{"compound": "monoclinic strontium chromium oxide SrCr2O4", "space_group": "P2_1/m, monoclinic", "method": "r2SCAN+rVV10", "bulk modulus [GPa]": 137}
{"compound": "LuCoSi", "space_group": "P4/nmm", "method": "r²SCAN", "bulk modulus [GPa]": 115}
{"compound": "trigonal iron vanadium sulfide FeVS2", "space_group": "P-3m1, trigonal", "method": "r²SCAN", "bulk modulus [GPa]": 97}
{"compound": "cubic thallium silver gallium fluoride Tl2AgGaF6", "space_group": "Fm-3m, cubic", "method": "r2SCAN+rVV10", "bulk modulus [GPa]": 66}
{"compound": "orthorhombic hafnium cobalt silicide Hf3Co4Si4", "space_group": "Immm, orthorhombic", "system": "no spin", "method": "r²SCAN", "bulk modulus [GPa]": 200}
{"compound": "tetragonal TiCuAl2 intermetallic", "space_group": "P4/mmm, tetragonal", "method": "r²SCAN", "bulk modulus [GPa]": 127}
{"compound": "trigonal Mo3SiO8", "space_group": "P3m1, trigonal", "method": "r²SCAN", "bulk modulus [GPa]": 244}
{"compound": "tetragonal iridium gold cadmium hydride IrAuCd2H2", "space_group": "P4/mmm, tetragonal", "method": "r²SCAN", "bulk modulus [GPa]": 118}
{"compound": "Pb2TiO6", "space_group": "P42/mnm", "method": "r²SCAN", "bulk modulus [GPa]": 172}
{"compound": "orthorhombic PdAuSn8 intermetallic", "space_group": "C222, orthorhombic", "method": "r²SCAN", "bulk modulus [GPa]": 62}
{"compound": "orthorhombic tungsten osmium gallium boride W5Os9Ga2B4", "space_group": "Cmmm, orthorhombic", "method": "r²SCAN", "bulk modulus [GPa]": 339}
{"compound": "MgSO4", "space_group": "Cmcm", "method": "r2SCAN+rVV10", "bulk modulus [GPa]": 81, "lab value": "bulk modulus 64.11 GPa (neutron powder diffraction to 6.4 GPa at room temperature)"}
{"compound": "tetragonal ZrNb5Sn2 intermetallic", "space_group": "P-4m2, tetragonal", "method": "GGA-PBE", "bulk modulus [GPa]": 150}
{"compound": "C14 Laves phase Cu3Mg2Si", "method": "r²SCAN", "bulk modulus [GPa]": 110}
{"compound": "orthorhombic Ti2ClF5", "space_group": "Amm2, orthorhombic", "method": "r2SCAN+rVV10", "bulk modulus [GPa]": 38}
{"compound": "tetragonal Ni2MoGa intermetallic", "space_group": "I4/mmm, tetragonal", "method": "GGA-PBE", "bulk modulus [GPa]": 197}
{"compound": "tetragonal europium rhodium phosphide EuRh2P2", "space_group": "I4/mmm, tetragonal", "method": "r²SCAN", "bulk modulus [GPa]": 88}
{"compound": "orthorhombic HgBaGeSe4", "space_group": "Ama2, orthorhombic", "method": "r2SCAN+rVV10", "bulk modulus [GPa]": 33}
{"compound": "La2RhTl8", "space_group": "P4/mmm", "method": "r²SCAN", "bulk modulus [GPa]": 57}
{"compound": "orthorhombic hafnium cobalt phosphide HfCo2P2", "space_group": "Pnma, orthorhombic", "method": "r²SCAN", "bulk modulus [GPa]": 197}
{"compound": "cubic Mg2Pd intermetallic", "space_group": "Fm-3m, cubic", "method": "GGA-PBE", "bulk modulus [GPa]": 57}
{"compound": "LiYF4", "space_group": "I41/a", "method": "r2SCAN+rVV10", "bulk modulus [GPa]": 91, "lab value": "bulk modulus 81 GPa (Voigt average of ultrasonic elastic constants)"}
{"compound": "rhombohedral beryllium tin oxide BeSnO3", "space_group": "R-3c, rhombohedral", "method": "GGA-PBE", "bulk modulus [GPa]": 181}
{"compound": "TiNiSi-type SnPtLa", "space_group": "Pnma, orthorhombic", "method": "GGA-PBE", "bulk modulus [GPa]": 92}
{"compound": "rhombohedral Ta4W5Sn intermetallic", "space_group": "R-3m, rhombohedral", "method": "r²SCAN", "bulk modulus [GPa]": 245}
{"compound": "Heusler GaCu2Sc", "method": "r²SCAN", "bulk modulus [GPa]": 119}
{"compound": "monoclinic OsSbP", "space_group": "P2_1/c, monoclinic", "method": "r²SCAN", "bulk modulus [GPa]": 169}
{"compound": "trigonal Zn2Al intermetallic", "space_group": "P-3m1, trigonal", "method": "r²SCAN", "bulk modulus [GPa]": 89}
{"compound": "orthorhombic HfVMo intermetallic", "space_group": "Imma, orthorhombic", "method": "r²SCAN", "bulk modulus [GPa]": 184}
{"compound": "hexagonal LiYb2ZnIn2 intermetallic", "space_group": "P-6m2, hexagonal", "method": "r²SCAN", "bulk modulus [GPa]": 44}
{"compound": "hexagonal platinum tantalum sulfide PtTaS2", "space_group": "P6_3/mmc, hexagonal", "method": "r²SCAN", "bulk modulus [GPa]": 145}
{"compound": "orthorhombic FeO(OH) (ferric oxyhydroxide)", "space_group": "Pca2_1, orthorhombic", "method": "r2SCAN+U", "bulk modulus [GPa]": 154, "lab value": "FeO(OH) (Pnma): bulk modulus 111 GPa (compression to 24.5 GPa at room temperature)"}